{"formula": "tungsten molybdenum vanadium sulfide WMo₂VS₈", "sg": "P3m1", "case": "-1.5% biaxial strain in the (0001) plane", "xc": "PBE+D3(BJ)", "net magnetization [μ_B/atom]": 0.1}
{"formula": "cadmium manganese telluride CdMnTe₂", "sg": "Cm", "case": "+1.5% biaxial strain in the (001) plane", "xc": "DFT-PBEsol", "net magnetization [μ_B/atom]": 0.0}
{"formula": "intermetallic Ti₄Fe₂In₅", "sg": "P2/m", "xc": "DFT-PBE", "net magnetization [μ_B/atom]": 0.0}
{"formula": "MnSb₂O₆", "sg": "P321", "observed": "saturation moment per atom 0.5444 μB (trigonal chiral layered, powder, in a saturating field, 2.4 K, pulsed-field magnetisation)", "xc": "DFT (r2SCAN)", "net magnetization [μ_B/atom]": 0.2}
{"formula": "H₂FeO₂", "case": "freestanding sheet, +0.5% biaxial strain in its plane", "xc": "DFT (LDA)", "net magnetization [μ_B/atom]": 0.8}
{"formula": "CrSb", "sg": "P63/mmc", "case": "at 7.5 GPa", "xc": "PW91", "net magnetization [μ_B/atom]": 1.1}
{"formula": "intermetallic AlNi", "sg": "R3̄m", "case": "on the lattice of AlCu", "xc": "DFT-PBE", "net magnetization [μ_B/atom]": 0.0}
{"formula": "magnesium vanadium aluminum oxide Mg₂VAlO₅", "sg": "Cc", "xc": "PBE+U", "net magnetization [μ_B/atom]": 0.2}